Simulation summary

Compound, Symmetry, System, measured, Method, Average volume per atom [A^3/atom]
BaPtSnGe2, I4mm, -, -, AM05, 23
HfNiAg, I4mm, -, -, r2SCAN, 16
ScZn2SbO6, R3, +2.4% strain applied along the [0001] axis, -, LDA, 11
ZrTiSnS6, P3m1, -, -, LDA, 20
Th3As4, R-3m, -, -, optB86b-vdW, 27
Ba2PtCu, Amm2, -, -, LDA, 28
Nb2WSi6, C222, -, -, r2SCAN, 14
La2SeF2Cl2, R-3m, -1.2% strain applied along the [1-100] axis, -, rVV10, 23
ZrTiSnTe6, P3m1, -, -, r²SCAN+D3(BJ), 30
IrPdIn, C2/m, -, -, PBEsol, 16
CdAlPSe, R3m, -, -, PET-OMAD-S (machine-learned potential), 24
IrRhPt10, I4/mmm, external pressure of 4.5 GPa, -, PBEsol, 15
B4N3P, Pm, -, -, PBEsol, 7
CuAl2, Cmcm, -, CuAl2 (I4/mcm): volume = 14.96 Å³/atom (diffraction), PET-OMat-S (machine-learned potential), 15
TbSH, P4/nmm, -, -, PBEsol, 15
Hf3ZrCl8, R3m, -, -, BEEF-vdW, 22